First-principles data

[r2SCAN meta-GGA] Tl2GeS3 (space group Cmc21): theoretical bandgap energy = 1.26 eV; vs lab value: Tl2GeS3 (P-1): band gap = 2.3 eV
[r2SCAN meta-GGA] LiAlB4C4 (space group C2/m): B_0 = 143 GPa
[r2SCAN meta-GGA] MgTcB4 (space group Cmmm): magnetization M = 0.00 Bohr magnetons per atom
[r2SCAN meta-GGA] orthorhombic perovskite magnesium metagermanate: density = 5.25 g/cc, E_hull (compound itself excluded from the hull) = 100 meV per atom, cohesion energy = 5.07 eV/atom; vs lab value: MgGeO3 (ilmenite, R-3): density = 4.97 g/cm³
[r2SCAN meta-GGA] Nb4VN6 (space group P6_322): B_0 = 266 GPa
[r2SCAN+U] DyNiPtO4 (space group P21/c): E_form = -2.00 eV/atom
[r2SCAN meta-GGA] Cr8B (space group P-4m2): magnetization M = 0.00 Bohr magnetons per atom
[r2SCAN meta-GGA] MnFeIn2O6 (space group Pc): B_0 = 169 GPa
[r2SCAN meta-GGA] KCo3Ru4O12 (space group Im-3), (301) slab: E_surf = 1.52 J/m^2
[r2SCAN meta-GGA] La2Ge2VN5 (space group C2/c): E_form = -0.96 eV/atom
[r2SCAN+rVV10] Ni2Ir2S5 (space group P2/c): E_form = -0.49 eV/atom
[r2SCAN+U] LaMnF6 (space group P21/m) (remark: the magnetic order is undecided): magnetization M = 0.50 Bohr magnetons per atom
[r2SCAN+U+rVV10] valentinite (antimony sesquioxide): mean atomic volume = 16.3 A^3/atom; vs lab value: volume = 16.50 Å³/atom (diffraction)
[r2SCAN+rVV10] CaLaYPo4 (space group Cm): mean atomic volume = 38.3 A^3/atom
[r2SCAN meta-GGA] AgBO2 (space group I-4m2): mean atomic volume = 9.8 A^3/atom
[r2SCAN meta-GGA] wurtzite lithium bromide (space group P6_3mc): density = 2.88 g/cc, E_hull (compound itself excluded from the hull) = -922 meV per atom, cohesion energy = 3.20 eV/atom; vs lab value: LiBr (Fm-3m): cohesive energy = 148.7 kcal/mol; LiBr (NaCl structure, Fm-3m): density = 3.464 g/cm³